{"compound": "anatase TiO2", "space_group": "I41/amd", "system": "at 7.5 GPa", "method": "PBEsol", "lattice parameter a [angstrom]": 3.755, "lattice constant c [angstrom]": 9.278, "crystallographic density D_x [g/cc]": 4.056, "average nearest-neighbour interatomic distance [angstrom]": 1.911, "d_min(O–first shell) [angstrom]": 1.911, "longest O–neighbour distance in the first coordination sphere [angstrom]": 1.962, "measured": "TiO2 (anatase, I41/amd) at ambient pressure: a = 3.784, c = 9.515 Å, density 3.894 g/cm³ (298 K, X-ray density from lattice parameters)"}
{"compound": "Ti2InC", "space_group": "P63/mmc", "method": "PBEsol", "lattice parameter a [angstrom]": 3.108, "lattice constant c [angstrom]": 14.03, "crystallographic density D_x [g/cc]": 6.300, "average nearest-neighbour interatomic distance [angstrom]": 2.330, "measured": "a = 3.133, c = 14.1 Å (211 MAX phase, hexagonal, powder, 300 K, synchrotron XRD), density 6.2 g/cm³ (theoretical density from lattice parameters)"}
{"compound": "TaNbN2", "space_group": "P-3m1, #164", "method": "PBEsol", "lattice parameter a [angstrom]": 2.951, "lattice constant c [angstrom]": 11.07, "crystallographic density D_x [g/cc]": 12.01, "average nearest-neighbour interatomic distance [angstrom]": 2.190}
{"compound": "zinc-blende AlP", "method": "PBEsol", "lattice parameter a [angstrom]": 5.471, "crystallographic density D_x [g/cc]": 2.351, "average nearest-neighbour interatomic distance [angstrom]": 2.369, "measured": "a = 5.46 Å (300 K), density 2.4 g/cm³ (cubic, 300 K)"}
{"compound": "YNi2B2C", "space_group": "I4/mmm, #139", "method": "PBEsol", "lattice parameter a [angstrom]": 3.502, "lattice constant c [angstrom]": 10.32, "crystallographic density D_x [g/cc]": 6.292, "average nearest-neighbour interatomic distance [angstrom]": 1.847, "d_min(C–first shell) [angstrom]": 1.493, "longest C–neighbour distance in the first coordination sphere [angstrom]": 1.493, "measured": "a = 3.533 Å (298 K)"}
{"compound": "AlZrCN", "space_group": "R3m, #160", "method": "r²SCAN", "lattice parameter a [angstrom]": 3.182, "lattice constant c [angstrom]": 15.03, "crystallographic density D_x [g/cc]": 5.452, "average nearest-neighbour interatomic distance [angstrom]": 2.190}
{"compound": "Cu2CdSnTe4", "space_group": "I-42m", "method": "r²SCAN", "lattice parameter a [angstrom]": 6.255, "lattice constant c [angstrom]": 12.38, "crystallographic density D_x [g/cc]": 5.958, "average nearest-neighbour interatomic distance [angstrom]": 2.645, "measured": "a = 6.198, c = 12.256 Å (stannite, 300 K), density 6.127 g/cm³ (stannite, 300 K, X-ray)"}
{"compound": "Zr2Ni", "space_group": "I4/mcm", "method": "PBEsol", "lattice parameter a [angstrom]": 6.421, "lattice constant c [angstrom]": 5.147, "crystallographic density D_x [g/cc]": 7.547, "average nearest-neighbour interatomic distance [angstrom]": 2.675, "d_min(Ni–first shell) [angstrom]": 2.574, "longest Ni–neighbour distance in the first coordination sphere [angstrom]": 2.726, "measured": "a = 6.509, c = 5.259 Å (303 K, powder XRD), density 7.234 g/cm³ (single crystal, 293 K)"}
{"compound": "WMo", "space_group": "P4/nmm", "method": "PBEsol", "lattice parameter a [angstrom]": 3.142, "lattice constant c [angstrom]": 6.286, "crystallographic density D_x [g/cc]": 14.97, "average nearest-neighbour interatomic distance [angstrom]": 2.718}
{"compound": "maldonite (Au2Bi)", "method": "PBEsol", "lattice parameter a [angstrom]": 7.942, "crystallographic density D_x [g/cc]": 15.99, "average nearest-neighbour interatomic distance [angstrom]": 2.970, "d_min(Au–first shell) [angstrom]": 2.808, "longest Au–neighbour distance in the first coordination sphere [angstrom]": 2.808, "measured": "a = 7.942 Å (C15 (MgCu2 type)), density 15.891 g/cm³ (maldonite (Cu2Mg type), 298 K, X-ray diffraction)"}
{"compound": "PtCu2", "space_group": "I4/mmm", "method": "r²SCAN", "lattice parameter a [angstrom]": 2.797, "lattice constant c [angstrom]": 9.776, "crystallographic density D_x [g/cc]": 13.99, "average nearest-neighbour interatomic distance [angstrom]": 2.516}
{"compound": "rutile ZnF2", "space_group": "P4_2/mnm, #136", "system": "+2% biaxial strain in the (001) plane", "method": "PBEsol", "lattice parameter a [angstrom]": 4.815, "lattice constant c [angstrom]": 3.083, "crystallographic density D_x [g/cc]": 4.803, "average nearest-neighbour interatomic distance [angstrom]": 2.038, "d_min(F–first shell) [angstrom]": 2.038, "longest F–neighbour distance in the first coordination sphere [angstrom]": 2.071, "measured": "unstrained ZnF2 (P42/mnm): a = 4.715, c = 3.131 Å; unstrained ZnF2 (tetragonal, P42/mnm): density 4.95 g/cm³"}